DFT results

Calculations on H substituting for O in delafossite YCuO2 (R-3m) (1 in 14) with r2SCAN+D3(BJ) (remark: doubtful: the moment doesn't fit the electron count, so bands are partly filled on this k-mesh) yield a computed largest eigenvalue gap in the neighborhood of the Fermi level of 2.481 eV and a computed gap between the highest occupied and lowest unoccupied levels of 0.000 eV. Experiment gives undoped YCuO2 (phase not stated) an optical gap of 3.5 eV.

Calculations on a neutral Sb vacancy defect (8-fold site) in RbMg<sub>4</sub>Sb<sub>3</sub> (P4/mmm, #123) (32-atom cell) with HSE yield a computed largest eigenvalue gap in the neighborhood of the Fermi level of 0.540 eV and a computed gap between the highest occupied and lowest unoccupied levels of 0.000 eV.

With HISS, we obtain for Pt3SnSeS7 (Cm) a computed largest eigenvalue gap in the neighborhood of the Fermi level of 1.690 eV and a computed gap between the highest occupied and lowest unoccupied levels of 1.690 eV.

Calculations on Ba substituting for Ca in CaF2 (Pnma) (25% Ba) with HISS yield a computed largest eigenvalue gap in the neighborhood of the Fermi level of 10.27 eV and a computed gap between the highest occupied and lowest unoccupied levels of 10.27 eV. Experimentally, undoped CaF2 (Fm-3m) has a band gap of 12.0 eV (298 K).

Calculations on Sn2Ge3Si3 (Amm2) with HSE yield a computed largest eigenvalue gap in the neighborhood of the Fermi level of 0.440 eV and a computed gap between the highest occupied and lowest unoccupied levels of 0.440 eV.

With r²SCAN, we obtain for K8BC7 (C222) (close pair) (remark: doubtful) a computed largest eigenvalue gap in the neighborhood of the Fermi level of 0.987 eV.

Calculations on a neutral O vacancy defect (site 1 of 3) in Sr<sub>2</sub>TiPbO<sub>6</sub> (P2<sub>1</sub>/c, #14) (40-atom cell) with DD-RSH-CAM yield a computed largest eigenvalue gap in the neighborhood of the Fermi level of 3.074 eV and a computed gap between the highest occupied and lowest unoccupied levels of 3.074 eV.

With GGA-PBEsol, we obtain for MgS<sub>2</sub>O<sub>7</sub> (P-1, #2) a computed largest eigenvalue gap in the neighborhood of the Fermi level of 5.722 eV and a computed gap between the highest occupied and lowest unoccupied levels of 5.722 eV.

With HSE12s, we obtain for monoclinic AlNbO<sub>4</sub> a computed largest eigenvalue gap in the neighborhood of the Fermi level of 5.490 eV and a computed gap between the highest occupied and lowest unoccupied levels of 5.490 eV.

Calculations on ScSi<sub>2</sub>TaO<sub>8</sub> (I-4, #82) with r²SCAN yield a computed largest eigenvalue gap in the neighborhood of the Fermi level of 4.039 eV and a computed gap between the highest occupied and lowest unoccupied levels of 4.039 eV.

With HSE, we obtain for wolframite-type MgMoO<sub>4</sub> a computed largest eigenvalue gap in the neighborhood of the Fermi level of 3.962 eV and a computed gap between the highest occupied and lowest unoccupied levels of 3.962 eV. In the lab, MgMoO4 (C2/m) shows an optical gap of 4.97 eV (the energy at which the edge's Urbach tails converge, from 100 to 500 K, by optical absorption, on a single crystal).

With PBE0, we obtain for a neutral Se-on-S antisite defect (site 3 of 4) in W<sub>3</sub>MoS<sub>4</sub>Se<sub>2</sub>Te<sub>2</sub> (P3m1, #156) (48-atom cell) a computed largest eigenvalue gap in the neighborhood of the Fermi level of 0.270 eV and a computed gap between the highest occupied and lowest unoccupied levels of 0.270 eV.

Calculations on RbCu<sub>2</sub>Br<sub>3</sub> (Cmcm, #63) with r2SCANh yield a computed largest eigenvalue gap in the neighborhood of the Fermi level of 3.037 eV and a computed gap between the highest occupied and lowest unoccupied levels of 3.037 eV.

Calculations on a Pb dopant on a Sn site in Mg<sub>3</sub>SnSe<sub>4</sub> (I-42m, #121) (1 in 5) with DD-r2SCANH yield a computed largest eigenvalue gap in the neighborhood of the Fermi level of 2.218 eV and a computed gap between the highest occupied and lowest unoccupied levels of 2.218 eV.

Calculations on NaGeP (P3m1, #156) with BEEF-vdW yield a computed largest eigenvalue gap in the neighborhood of the Fermi level of 0.696 eV and a computed gap between the highest occupied and lowest unoccupied levels of 0.696 eV.

With r²SCAN, we obtain for In<sub>5</sub>Ga<sub>3</sub>P<sub>6</sub>As<sub>2</sub> (Pm, #6) a computed largest eigenvalue gap in the neighborhood of the Fermi level of 0.599 eV and a computed gap between the highest occupied and lowest unoccupied levels of 0.599 eV.

Calculations on In<sub>4</sub>Ga<sub>4</sub>As<sub>3</sub>Sb<sub>5</sub> (P1, #1) with HSE yield a computed largest eigenvalue gap in the neighborhood of the Fermi level of 0.272 eV and a computed gap between the highest occupied and lowest unoccupied levels of 0.272 eV.

With AM05, we obtain for BiGaO<sub>3</sub> (P-1, #2) a computed largest eigenvalue gap in the neighborhood of the Fermi level of 3.214 eV and a computed gap between the highest occupied and lowest unoccupied levels of 3.214 eV.

Calculations on a neutral Se vacancy defect (site 1 of 3) in ordered GaTe<sub>0.25</sub>Se<sub>0.75</sub> (Pmn2<sub>1</sub>, #31) (32-atom cell) with HSE06+D3(BJ) yield a computed largest eigenvalue gap in the neighborhood of the Fermi level of 0.755 eV and a computed gap between the highest occupied and lowest unoccupied levels of 0.755 eV.

With MS0, we obtain for a neutral O vacancy defect in SrBi<sub>2</sub>O<sub>6</sub> (P6<sub>3</sub>/mcm, #193) (36-atom cell) (remark: doubtful) a computed largest eigenvalue gap in the neighborhood of the Fermi level of 0.421 eV. When undoped SrBi2O6 (P-31m) is measured, the optical gap is 2.0 eV (diffuse reflectance).

With r2SCAN+D3(BJ)-ATM, we obtain for a P dopant on a N site (next to 6 Al) in In<sub>3</sub>GaAl<sub>4</sub>N<sub>8</sub> (R-3m, #166) (3.12% P) a computed largest eigenvalue gap in the neighborhood of the Fermi level of 1.552 eV and a computed gap between the highest occupied and lowest unoccupied levels of 1.552 eV.

With DD-r2SCANH, we obtain for KNa2Au3As2 (R-3m) a computed largest eigenvalue gap in the neighborhood of the Fermi level of 0.652 eV and a computed gap between the highest occupied and lowest unoccupied levels of 0.652 eV.

With HSE, we obtain for Se substituting for Mg in MgC2 (P42/mnm) (1 in 16) a computed largest eigenvalue gap in the neighborhood of the Fermi level of 2.478 eV and a computed gap between the highest occupied and lowest unoccupied levels of 2.478 eV.

Calculations on Nb substituting for Ta (site 2 of 2) in SrTa2V2O11 (Cm) (1 in 4) with HISS yield a computed largest eigenvalue gap in the neighborhood of the Fermi level of 4.888 eV and a computed gap between the highest occupied and lowest unoccupied levels of 4.888 eV.

With GGA-PBEsol, we obtain for V substituting for Si in Cs2CoSiO4 (Cmc21) (1 in 4) (remark: doubtful) a computed largest eigenvalue gap in the neighborhood of the Fermi level of 0.390 eV.

With HISS, we obtain for a Sn dopant on a Zn site in Cu<sub>2</sub>ZnSiS<sub>4</sub> (Pmn2<sub>1</sub>, #31) (1 in 4) a computed largest eigenvalue gap in the neighborhood of the Fermi level of 2.778 eV and a computed gap between the highest occupied and lowest unoccupied levels of 2.778 eV. When undoped Cu2ZnSiS4 (orthorhombic, wurtzite-derived, Pmn21) is measured, the band gap is 3.04 eV.

Calculations on BaMgAsF (P4/nmm, #129) with HSE yield a computed largest eigenvalue gap in the neighborhood of the Fermi level of 2.226 eV and a computed gap between the highest occupied and lowest unoccupied levels of 2.226 eV.

Calculations on NaP<sub>4</sub>N<sub>7</sub> (C2/c, #15) with HSE yield a computed largest eigenvalue gap in the neighborhood of the Fermi level of 5.812 eV and a computed gap between the highest occupied and lowest unoccupied levels of 5.812 eV.

Calculations on an Ir dopant on an Al site in cubic AlP (1 in 27) with r²SCAN (remark: doubtful) yield a computed largest eigenvalue gap in the neighborhood of the Fermi level of 0.647 eV. Experiment gives undoped AlP (zincblende, F-43m) a band gap of 2.45 eV (298 K, indirect).

With HSE, we obtain for Si substituting for P in ZrP2O7 (Pnnm) (1 in 8) a computed largest eigenvalue gap in the neighborhood of the Fermi level of 4.625 eV, a computed gap between the highest occupied and lowest unoccupied levels of 1.482 eV, a net μ<sub>spin</sub> per cell of 1 μ_B and a max. atomic spin moment m<sub>s</sub> of 0.391 μ_B.

With r²SCAN, we obtain for a Ge dopant on a Bi site in BaLaNiBiO<sub>6</sub> (Cm, #8) (1 in 4) (remark: doubtful) a computed largest eigenvalue gap in the neighborhood of the Fermi level of 0.327 eV and a computed gap between the highest occupied and lowest unoccupied levels of 0.000 eV.

With PBE0-1/3, we obtain for La<sub>2</sub>Ti<sub>2</sub>SiO<sub>9</sub> (C2/m, #12) a computed largest eigenvalue gap in the neighborhood of the Fermi level of 5.798 eV and a computed gap between the highest occupied and lowest unoccupied levels of 5.798 eV.